Formula; Space group; expt.; Method; Result
Ti3Cu2; I4/mmm; -; r2SCAN meta-GGA; "3d orbital population per Ti atom (occupied states) 3.0; occupied Ti 3d band centre relative to EF -1.29 eV; 3d orbital population per Cu atom (occupied states) 9.7; occupied Cu 3d band centre relative to EF -3.52 eV"
monoclinic arsenic telluride; -; density 6.25 g/cm³ (monoclinic), bulk modulus 24 GPa (powder, high-pressure X-ray diffraction); r2SCAN+rVV10; "G 18.4 GPa; Young modulus 44.7 GPa; Poisson ratio (ν) 0.22; theoretical density 6.04 g/cm³; B 23.5 GPa; universal anisotropy index A^U 2.1"
Nd2(C3H2O6)3·6H2O; R32; -; r2SCAN+rVV10; "5d orbital population per Nd atom (occupied states) 1.1; barycentre of the filled part of the Nd 5d band referenced to the valence band edge Ev -3.98 eV; 1s orbital population per H atom (occupied states) 0.4; barycentre of the filled part of the H 1s band referenced to the valence band edge Ev -7.08 eV; 2p orbital population per C atom (occupied states) 1.8; barycentre of the filled part of the C 2p band referenced to the valence band edge Ev -6.07 eV"
Rb2LaPaSe4; P2/m; -; r2SCAN+rVV10; D(EF) with spin-orbit interaction 0.53 per eV per atom
RbAc(SO4)2; P-1; -; r2SCAN meta-GGA; "Rb-site Vzz 3.79 ×10²¹ V/m²; ηQ(Rb) 0.33; magnitude of the Rb quadrupole coupling constant 12.2 MHz; frequency of the uppermost Rb NQR line 6.23 MHz; Ac-site Vzz -13.9 ×10²¹ V/m²; ηQ(Ac) 0.76"
CoRhAs; Pnma; -; r2SCAN meta-GGA; "Co-site Vzz -1.99 ×10²¹ V/m²; ηQ(Co) 0.52; magnitude of the Co quadrupole coupling constant 20.2 MHz; frequency of the uppermost Co NQR line 4.20 MHz; Rh-site Vzz 2.72 ×10²¹ V/m²; ηQ(Rh) 0.70"
manganese silicon telluride; P-31c; Debye temperature 159 K (trigonal, single crystal, calorimetric, heat-pulse relaxation calorimetry); r2SCAN+rVV10; "K/μ 1.59; speed of sound (longitudinal) 3.65 km/s; vt 2.13 km/s; mean sound velocity vm 2.36 km/s; Debye temperature θD 233 K; κ_min 0.48 W/m·K"
YSc5Ru4; P4/mmm; -; r2SCAN meta-GGA; electronic DOS at the Fermi energy 0.70 per eV per atom
GdScGe2O7; C2; -; r2SCAN meta-GGA; "NV (300 K) 1.6e+20 cm⁻³; separation of the two highest valence bands in the VBM spin channel 0.08 eV; magnitude of the VBM offset between spin channels 0.06 eV"
TmZn2; Imma; -; r2SCAN meta-GGA; "σ_abs/V for a small spherical nanoparticle in water at λ = 400–700 nm 25 μm²/μm³; σ_abs/V for a small spherical nanoparticle in water at λ = 700–1350 nm 5.1 μm²/μm³"
Y3ScIn4; P4/mmm; -; r2SCAN meta-GGA; formation energy per atom -0.58 eV per atom
Cs4OI2; I4/mmm; -; r2SCAN+rVV10; hole eff. mass (ab plane) 0.79 m_0